Formula  Symmetry  System  lab value  Theory  Remark  Result
HfZr$_{2}$MoC$_{4}$  #8  -  -  r2SCAN  -  average distance from C to its 6 nearest neighbors 2.344 Å
ordered Sc$_{0.5}$Ga$_{0.5}$YN$_{2}$  #166  -  -  PBEsol  -  mass density 5.904 g/cm^3; mean NN distance 2.276 Å; lattice parameter a 3.290 Å; unit cell dimension c 31.38 Å; average distance from Y to its 6 nearest neighbors 2.362 Å
ordered Sn$_{0.5}$Ge$_{0.5}$S$_{0.25}$Se$_{0.75}$  #6  2/2 SL  -  LDA  doubtful: it includes the strain energy of another functional's geometry  formation energy per atom -0.32 eV atom⁻¹
ordered ScTa$_{0.5}$Nb$_{0.5}$O$_{4}$  #65  2/2 SL  -  PBE  -  hole conductivity effective mass (directional harmonic mean) 2.215 m_e
ordered Cd$_{0.25}$Mg$_{0.75}$Se  #8  -  -  WC  -  mean atomic volume 27.3 A^3/atom
zinc-blende AlP  #216  -  -  r2SCAN  -  mean atomic volume 20.5 A^3/atom
ordered HfSTe$_{0.5}$Se$_{0.5}$  #8  1/1 SL  -  rev-vdW-DF2  -  DOS within ~0.4 eV of E$_{F}$ 0.153 states/eV per atom
AsBrZn2  -  two-dimensional (2D) nanosheet, bilayer, 0° twist, Br atop Zn  -  PBE+D3(BJ)  -  bilayer binding energy 0.287 J m-2
Nb$_{2}$CN  #129  -  -  MACE-MPA-0 (machine-learned potential)  -  formation energy per atom -0.74 eV atom⁻¹
ordered PdNiSe$_{0.5}$S$_{0.5}$Te  #156  2/2 SL  -  SevenNet-0 (machine-learned potential)  doubtful: it relaxed to a cell whose proportions differ from the given one's by over 8%  formation energy per atom -0.23 eV atom⁻¹
ZrAsBr  -  sheet, bilayer, 0° twist, As atop As  -  LDA  -  computed electronic band gap 0.94 eV
CsVBr$_{3}$  #194  -  volume = 31.36 Å³/atom (diffraction)  PET-OMat-S+D3(BJ) (machine-learned potential)  not the ground state  mean atomic volume 31.5 A^3/atom
WTe$_{2}$  -  sheet, 2L, θ = 180°, Te-over-hollow registry  -  SCAN  -  computed electronic band gap 1.18 eV
WSSe  -  sheet  -  PBE+D3(BJ)  doubtful  EA 3.24 eV
CMoNTa2W  Pm, no. 6  m/n superlattice, m = 1, n = 1  -  PET-MAD-S 1.6 (machine-learned potential)  -  K$_{0}$ 272 GPa
ScInAlN$_{3}$  #8  -  -  PBE  -  mean atomic volume 13.5 A^3/atom
sinoite (Si$_{2}$N$_{2}$O)  -  -  -  PBE  -  effective mass of electrons 0.45 m_e
VPO$_{3}$  -  sheet, 2L, θ = 180°, O atop O  -  LDA  doubtful: the cells may be in different spin or electronic states, so their differences needn't come from the stated change  EA 4.84 eV
HfSe$_{2}$  -  sheet  -  optB86b-vdW  doubtful: it includes the strain energy of another functional's geometry  formation energy per atom -1.09 eV atom⁻¹
ZrNbCN  R3m  -  -  PBEsol  -  formation energy per atom -1.23 eV atom⁻¹
ZrSeTe  -  sheet, two layers, parallel, Te over a hollow  -  LDA  doubtful: the smearing may have much effect on the result  computed electronic band gap 0.17 eV
ZrNbTi2Ge4  P2/m  2 + 2 superlattice  -  PBE  -  DOS within ~0.4 eV of E$_{F}$ 0.521 states/eV per atom
FeCoNi  #107  -  -  PBEsol  -  DOS within ~0.4 eV of E$_{F}$ 1.119 states/eV per atom; spin polarization P close to the Fermi level -50.73 %; largest local spin magnetic moment μ$_{spin}$ 2.471 μ_B
Th$_{2}$Sn$_{3}$Bi$_{3}$  #166  1/1 SL  -  PET-OMat-S (machine-learned potential)  -  mean atomic volume 29.1 A^3/atom